Calculated properties

Task: estimate the DFT (r2SCAN) result for Zr2AlC (C2/m).
Answer: net magnetization 0.00 μB/atom

Task: estimate the hybrid DFT (HSE06) result for cubic Be3N2.
Answer: calculated band gap Eg 4.57 eV
In experiments on Be3N2 (Ia-3), the band gap is 3.8 eV (film, ellipsometry).